Formula	Space group	System	Functional	Remark	Result	experiment
triclinic FeTi16Sn3O40	P1, #1	-	HSEsol	the magnetic order is undecided	maximum magnetic moment on an individual atom 3.25 μ_B; net magnetization 0.08 T	-
tetragonal Rb4AuO4	I4/m, #87	-	DFT (r2SCAN)	the magnetic order is undecided	magnetic moment 0.11 μ_B/atom	-
YMg2Ga4	Immm	-	DFT (r2SCAN)	-	formation energy -0.42 eV per atom	-
trigonal Pt2Cu	P-3m1, #164	(0001)-oriented surface, slab: large	DFT (r2SCAN)	-	E_ads(H) from r2SCAN -0.38 eV; ΔE_ads(OOH) at the r²SCAN level 4.302 eV; r²SCAN adsorption energy difference ΔE_H − ΔE_OOH -4.69 eV	-
orthorhombic CuHgInTe3	C2221, #20	-	hybrid DFT (HSE06)	-	calculated direct gap Eg^dir 0.65 eV; calculated Eg^SOC 0.39 eV	-
rhombohedral Pb3Sb2Te2S4	R-3m, #166	-	r²SCAN+rVV10	-	Wulff shape elongation 1; equilibrium crystal shape (ECS) flatness 2.48; fractional area of the dominant set of symmetry-equivalent faces on the Wulff polyhedron 49 %; weighted surface energy of the Wulff shape 0.28 J/m2; E_f of a 5 nm nanoparticle -0.375 eV per atom; equilibrium crystal shape (ECS) sphericity Ψ 0.78	-
rhombohedral PrMg2Ni7Al2	R-3m, #166	(10-14)-oriented surface	RPA, on RPBE's structures	-	RPA adsorption energy of CO -1.44 eV	-
trigonal Zr5N4	P-3m1, #164	(10-13)-oriented surface	DFT (r2SCAN)	-	WF 2.83 eV	-
tetragonal MgHg2Cd2Te5	I-4m2, #119	-	HSEsol	-	calculated direct gap Eg^dir 1.01 eV; calculated Eg^SOC 0.72 eV; volumetric mass density 6.33 g/cm^3; decomposition energy ΔEd (compound minus competing phases) 3 meV atom⁻¹	-
tetragonal AgHg2InTe4	I-42m, #121	-	r²SCAN+rVV10	-	average volume per atom 34.1 A^3/atom	-
tetragonal LuBi2O4Br	P4/mmm, #123	-	DFT (r2SCAN)	-	average volume per atom 17.1 A^3/atom	volume = 16.82 Å³/atom (diffraction)
BaZrN2	P4/nmm	neutral N vacancy	r²SCAN with the RPA's correction	-	RPA-corrected E_f(V_N) 3.20 eV	-
GaAl7N8	Cm	-	DFT (r2SCAN)	-	CBM effective mass 0.31 m_e	-
triclinic Hf15WO32	P1, #1	-	DFT (r2SCAN)	-	volumetric mass density 10.16 g/cm^3; decomposition energy ΔEd (compound minus competing phases) 24 meV atom⁻¹; cohesive energy per atom 7.72 eV per atom	-
tetragonal Ca4MgO5	I4, #79	-	G0W0 with the Bethe-Salpeter equation (from r²SCAN)	-	calculated G0W0+BSE optical gap 6.29 eV; energy of the lowest-lying direct excitonic state at the G₀W₀+BSE level 6.29 eV; calculated excitonic binding energy entering the optical bandgap 0.54 eV	-
ZnIn2SnAs4	I-42m	As vacancy	the study of a defect in DD-RSH-CAM (with r²SCAN+rVV10's lattice and size correction)	-	defect acceptor ionization energy EA − EV from DD-RSH-CAM 0.52 eV; DD-RSH-CAM depth of the deepest anion vacancy defect level, measured from the nearer of the VBM and CBM 0.26 eV; EC − ED (DD-RSH-CAM) 0.26 eV	-
orthorhombic magnesium ditantalate	Pbcn, #60	neutral O monovacancy, O-rich	DFT (r2SCAN)	-	ΔEf 6.50 eV	-
tetragonal Ta4NbGe3	I4/mcm, #140	(102)-oriented surface	DFT (r2SCAN)	-	specific surface energy 2.27 J/m2	-
triclinic CuZn3AlS5	P1, #1	-	r²SCAN+rVV10	-	formation energy -0.96 eV per atom	-
AgGe2Si21O48	P1	-	DFT (r2SCAN)	-	average volume per atom 12.9 A^3/atom	-
orthorhombic monosodium cyanamide	Pbcm, #57	-	DD-r²SCANH	-	calculated energy gap 7.75 eV	-
monoclinic RuMo17N36	Cm, #8	-	DFT (r2SCAN)	-	volumetric mass density 7.27 g/cm^3; decomposition energy ΔEd (compound minus competing phases) 88 meV atom⁻¹; cohesive energy per atom 5.41 eV per atom	-
tetragonal Ti4TaN4	I4/m, #87	(310)-oriented surface	DFT (r2SCAN)	on (310), next to Ta and Ti	EFS(H2 dissociation, adjacent fragments, r²SCAN) -1.41 eV	-
BaInP	Pnma	-	DFT (r2SCAN)	-	magnetic moment 0.00 μ_B/atom	-
cubic ruthenium ditelluride	-	-	r²SCAN+rVV10	-	volumetric mass density 8.96 g/cm^3; decomposition energy ΔEd (compound minus competing phases) -411 meV atom⁻¹; cohesive energy per atom 4.31 eV per atom	density = 9.066 g/cm³ (pyrite)
orthorhombic TaPdPt2	Pmmn, #59	(001)-oriented surface	the study of adsorption in HSE06+D4 (starting from r²SCAN's structures)	-	HSE06-D4 adsorption energy of CO -1.50 eV	-
hexagonal Fe6Si2B	P-62m, #189	-	DFT-PBEsol	-	formation energy -0.39 eV per atom	-
hexagonal boron nitride	-	C substituting for N	r²SCAN+rVV10, against HSE06's band edges	-	acceptor ionisation energy (EA − EV) 2.54 eV; ionization energy of the deepest defect level, measured from the nearer band edge 2.54 eV; defect emission peak energy 2.63 eV; classical capture barrier 4.94 eV	-
tetragonal Hf3Ge	P42/n, #86	(201)-oriented surface	DFT (r2SCAN)	-	specific surface energy 2.10 J/m2	-
chalcopyrite copper gallium ditelluride	I-42d, #122	-	HSE06+D3	-	calculated direct gap Eg^dir 1.58 eV; volumetric mass density 6.15 g/cm^3; decomposition energy ΔEd (compound minus competing phases) -46 meV atom⁻¹	band gap = 1.24 eV (chalcopyrite), density = 5.87 g/cm³ (chalcopyrite)
triclinic AgCu3In4Te8	P1, #1	-	r²SCAN+rVV10	-	G 19 GPa; Young's modulus of elasticity 51 GPa	-
cubic BaSrZnWO6	F-43m, #216	-	hybrid DFT (HSE06)	-	calculated direct gap Eg^dir 4.65 eV; volumetric mass density 7.29 g/cm^3; decomposition energy ΔEd (compound minus competing phases) 16 meV atom⁻¹	BaSrZnWO6 (Fm-3m): band gap = 3.5 eV (powder, 295 K, diffuse reflectance)